rev-vdW-DF2 run on fcc Au finished: calculated bandgap = 0.00 eV [experimental value: band gap 0 eV (a metal, no gap)]
GW (G0W0@PBE) run on trigonal ordered In0.5Al0.5N [No. 156], under 4.5 GPa pressure finished: calculated bandgap = 1.84 eV [experimental value: In0.5Al0.5N (alloy, wurtzite, P63mc): optical gap 2.56 eV (film, sputtered on sapphire, degenerate n-type 10^20-10^21 cm-3, Burstein-Moss shifted)]
HSE06@PBE run on hexagonal Ge3Hf3N8 [No. 174] finished: calculated bandgap = 2.91 eV
HSE06@PBE run on monoclinic Sn2ZrS6 [No. 12] finished: calculated bandgap = 1.59 eV
HSE03 run on rhombohedral Al3ScO6 [No. 146], +2.4% [0001] uniaxial strain finished: calculated bandgap = 6.97 eV
DFT (PBEsol) run on ZrTiVSi3 [Amm2] finished: calculated bandgap = 0.00 eV
HSE06 hybrid DFT run on cubic ZrPbO3 [No. 221] finished: calculated bandgap = 3.48 eV
DFT-LDA run on cubic InPdK [No. 216], under 1.5 GPa pressure finished: calculated bandgap = 0.00 eV
HSE06@PBE run on trigonal MoWSe3Te [No. 156], (0001)-plane biaxial strain: -2.4% finished: calculated bandgap = 1.07 eV
DFT (PBEsol) run on rhombohedral Cr2O3 [No. 167] finished: calculated bandgap = 1.38 eV [experimental value: band gap 3.5 eV (eskolaite)]
DFT (PBEsol) run on tetragonal Hf2ZrPb3O9 [No. 99] finished: calculated bandgap = 2.14 eV
HSE06@PBE run on γ-Ca2SiO4, (010)-plane biaxial strain: +2.4% finished: calculated bandgap = 5.92 eV
DFT (PBEsol) run on orthorhombic Nb2TaP3 [No. 65] finished: calculated bandgap = 0.00 eV
PBE+D3(BJ) run on monoclinic PtVSe4 [No. 12] finished: calculated bandgap = 0.00 eV
PW91 run on monoclinic PdPt3Ge2Si2 [No. 6] finished: calculated bandgap = 0.00 eV
r2SCAN meta-GGA run on tetragonal ZrCo2Si2 [No. 139], (001) biaxial strain, ε∥ = +2%, ε⊥ = 0 finished: calculated bandgap = 0.00 eV
HSE06@PBE run on 3R-MoSSe [No. 160], +3% [11-20] uniaxial strain finished: calculated bandgap = 1.08 eV [experimental value: MoSSe (P3m1): optical gap 1.68 eV (film, 1 layer, photoluminescence)]
DFT-LDA run on monoclinic ordered W0.5Mo0.5Si2 [No. 12], +3% [001] uniaxial strain finished: calculated bandgap = 0.00 eV
DFT-LDA run on tetragonal MgGeO3 [No. 140], under 10 GPa pressure finished: calculated bandgap = 2.57 eV [experimental value: MgGeO3 (Pbca) at ambient pressure: optical gap 5.68 eV (polycrystal, 295 K, diffuse reflectance)]
SCAN run on trigonal Nb2TiCN2 [No. 156] finished: calculated bandgap = 0.00 eV
DFT (PBE) run on orthorhombic WHfCN [No. 31] finished: calculated bandgap = 0.00 eV
GW (G0W0@PBE) run on trigonal W2SSeTe2 [No. 156], (0001)-plane biaxial strain: -1.5% finished: calculated bandgap = 1.00 eV
r2SCAN+D3(BJ) run on monoclinic SnTiS4 [No. 8] (remark: doubtful: the gap is so narrow that the bands may be crossed or inverted) finished: calculated bandgap = 0.14 eV
DFT (PBE) run on monoclinic ordered Zr0.25Ti0.75O2 [No. 8], under 10 GPa pressure finished: calculated bandgap = 2.99 eV
HSE06 hybrid DFT run on orthorhombic FeAuSe2 [No. 38] finished: calculated bandgap = 0.00 eV
GLLB-SC run on monoclinic ordered Zr0.5Ti0.5Cl4 [No. 3] finished: calculated bandgap = 4.11 eV
HSE06@PBE run on Cd2HgS3 [Imm2], -2.25% biaxial strain in the (001) plane, other dimensions held finished: calculated bandgap = 1.53 eV
LAK run on tetragonal MnO2 [No. 102] finished: calculated bandgap = 1.07 eV [experimental value: MnO2 (β): band gap 0.26 eV (thermal gap from intrinsic conduction, intrinsic conductivity vs temperature)]
RPBE run on hexagonal Sn2N2S [No. 194] finished: calculated bandgap = 0.00 eV
HSE06@PBE run on orthorhombic SnGeSiN4 [No. 24] finished: calculated bandgap = 3.01 eV
DFT (PBEsol) run on ZrTa2C3 [P-3m1], +1.6% uniaxial strain along [0001] finished: calculated bandgap = 0.00 eV
r2SCAN meta-GGA run on trigonal ordered W0.5Mo0.5N [No. 164], (11-20)-plane biaxial strain: +2% finished: calculated bandgap = 0.00 eV